First-principles data

Task: estimate the DFT-PBEsol result for a (110)-oriented surface of TiNb$_{2}$Sn intermetallic (space group #216) (4.6 Å thick).
Answer: surface energy σ 1.79 J/m^2

Task: estimate the DFT-HSE06 result for a neutral calcium vacancy defect in Ca$_{2}$LaAlN (calcium lanthanum aluminum nitride) (space group #123) (30-atom cell, μ$_{i}$ = μ$_{i}$(pure element)) (remark: doubtful: it includes the strain energy of another functional's geometry).
Answer: defect formation enthalpy ΔH$_{f}$ 2.51 eV

Task: estimate the SOGGA result for a (010)-oriented surface of Cd$_{3}$ZnTe$_{4}$ (cadmium zinc telluride) (space group #26) (15.6 Å thick) (remark: doubtful: it includes the strain energy of another functional's geometry).
Answer: surface energy σ 0.26 J/m^2

Q: What does DFT-PBEsol give for LaScC (space group Pmmn)?
A: The mean atomic volume is 22.2 Å³/atom.

Task: estimate the DFT-PBEsol result for Al$_{12}$Co$_{2}$Ni intermetallic (space group #12) (remark: doubtful: the cell and its end members may not have kept one structure).
Answer: energy of mixing ΔE$_{mix}$ (reference states: Al$_{4}$Co and Al$_{4}$Ni, both in space group Cmmm) 24.18 meV atom⁻¹

Task: estimate the mBEEF result for a (10-10)-oriented surface of Y$_{3}$AuAl$_{3}$Si$_{2}$ (yttrium gold aluminum silicide) (space group #189) (6.0 Å thick) (remark: doubtful).
Answer: vacuum work function 3.07 eV

Task: estimate the DFT-PBEsol result for Mn$_{2}$FeGaC (manganese iron gallium carbide) (space group #10) (remark: doubtful: it relaxed to a cell whose proportions differ from the given one's by over 8%).
Answer: mean density of states in a window of roughly ±0.4 eV centred on E$_{F}$ 0.835 states/eV per atom, spin polarization P close to the Fermi level -25.01 % and largest single-site spin moment (m$_{max}$) 1.212 Bohr magnetons

Q: What does DFT-r2SCAN give for Co2Os2Ga (space group Cm)?
A: The E$_{f}$ is 0.19 eV/atom.

Q: What does r2SCAN+D3(BJ) give for a neutral native silicon interstitial in silicon(II) chloride (SiCl$_{2}$) (space group #62) (supercell of 24 atoms)?
A: The maximum host-atom displacement is 1.434 Å.

Task: estimate the SCAN result for silicon at the gallium position (next to 3 As and 1 P) in Al$_{3}$Ga$_{3}$PAs$_{5}$ (space group #25) (on 1 of 6 sublattice sites) (remark: doubtful: it includes the strain energy of another functional's geometry).
Answer: substitution energy E$_{sub}$ 1.61 eV

Task: estimate the DFT (LDA) result for a sheet of PtPdSe4 (space group C2/m) (1 layer).
Answer: ionization energy 5.71 eV

Q: What does r2SCAN+SOC give for RhSn$_{2}$ intermetallic (space group #140)?
A: The mean atomic volume is 19.7 Å³/atom.
Experimentally, it has a volume of 19.25 Å³/atom (diffraction).

Task: estimate the DFT-r2SCAN result for aluminum at the tantalum position in wolframite-type scandium orthotantalate (on 1 of 4 sublattice sites).
Answer: substitution energy E$_{sub}$ 5.61 eV

Task: estimate the DFT-PBEsol result for a (100)-oriented surface of ScPt$_{2}$Zn intermetallic (space group #119) (3.8 Å thick).
Answer: mean density of states in a window of roughly ±0.2 eV centred on E$_{F}$ 0.525 states/eV per atom

Task: estimate the rev-vdW-DF2 result for As substituting for S (next to 3 Pb and 2 Sn) in Pb3SnS4 (space group Amm2) (1 in 12).
Answer: substitution energy E$_{sub}$ 1.91 eV

Q: What does DFT-PBEsol give for a (010)-oriented surface of AuCu$_{5}$ intermetallic (space group #65) (11.0 Å thick)?
A: The vacuum work function is 4.69 eV.